DFT results

With r²SCANh, we obtain for ordered BeSiAs0.5P1.5 (C2) (remark: without LO-TO splitting) a highest Γ-point phonon frequency of 594 cm⁻¹.
Calculations on zinc-blende GaAs (F-43m) with r²SCAN, at 300 K with vibrations yield a r2SCAN volume at 300 K including vibrational effects of 22.91 Å^3/atom. As measured, it has a volume of 22.59 Å³/atom (diffraction).